The (10-10) face of Ti-Ni-Ga compound TiNiGa (P-62m, No. 189) (5.8 Å thick film) was studied in r²SCAN, where its work function φ equals 4.32 eV.
The P_O defect in rutile TiO2 (P42/mnm, No. 136) (1 out of 16) was studied in PBEsol+U, where its total magnetic moment per cell equals 0.998 μB and its maximum site-projected spin moment equals 0.337 μB.
the In3P2Sb(010) surface (Imm2, No. 44) (12.9 Å thick film) was studied in rSCAN (remark: doubtful: it includes the strain energy of another functional's geometry), where its surface energy equals 0.69 J m⁻².
Within r²SCAN, the Fe2AlB2 MAB phase(100) surface (5.8 Å thick film) is found to have a magnetization M of 0.73 μB per atom.
Within optB88-vdW, a free-standing 2D crystal of ordered TiCl1.5Br1.5 (Cm, No. 8) (2 monolayers) is found to have an electronic density of states near the Fermi level (within about 0.2 eV) of 0.433 states/eV per atom, an electron spin polarization in an energy window around E_F of 99.88 % and a maximum site-projected spin moment of 0.901 μB.
Within GGA-PBEsol, the neutral Vac_As defect (site 1 of 4) in In3As2Sb (P3m1, No. 156) (36-atom host supercell) (remark: doubtful) is found to have a total magnetic moment per cell of 0.337 μB and a maximum site-projected spin moment of 0.030 μB.
The (100) surface of α-cristobalite-like CO2 (P41212) (8.2 Å film) was studied in GGA-PBE, where its theoretical minimum vertical band gap equals 5.166 eV.
the RbBSe3(010) surface (P21/c, No. 14) (12.3 Å thick film) was studied in HSE06@PBE, where its IP equals 4.37 eV.
The Sb_Te defect (next to 2 Se) in TeSe (P2, No. 3) (doped with 16.7% antimony) was studied in r2SCAN+D3(BJ) (remark: doubtful), where its lattice parameter c equals 7.634 Å.
ordered W0.5Mo0.5Al5 (P312, No. 149) was studied in GGA-PBE, where its heat of formation equals -0.20 eV atom⁻¹.
A free-standing 2D crystal of α-PtO2 (P-3m1, No. 164) (3 monolayers) was studied in r²SCAN, where its directional harmonic mean hole mass ⟨1/m_h*⟩⁻¹ equals 2.052 m₀.
The Cd_Ga defect (site 1 of 2) in indium gallium nitride In2GaN3 (P3m1, No. 156) (1 out of 6) was studied in GGA-PBEsol, where its energy of substitution equals 2.63 eV.
ordered Cs0.5Rb0.5H (R-3m, No. 166) was studied in PBE+D3(BJ), where its theoretical minimum vertical band gap equals 2.537 eV.
SnGeSiN4 (Imma) was studied in revPBE, where its theoretical maximum bandgap in the neighbourhood of the Fermi energy equals 2.116 eV and its theoretical HOMO-LUMO gap equals 2.116 eV.
CrB-type WB was studied in r²SCAN, where its theoretical band gap E_g equals 0.00 eV. As measured, it has a band gap of 0 eV (a metal, no gap).
the hafnium manganese iron silicide HfMn3Fe3Si6 (P2, No. 3) was studied in GGA-PBEsol (remark: not the ground state), where its density equals 7.146 g/cm3, its mean NN distance equals 2.403 Å, its length of lattice vector a equals 4.832 Å, its b-axis lattice constant equals 7.733 Å, its lattice parameter c equals 4.853 Å and its β (conventional cell) equals 119.5 degrees.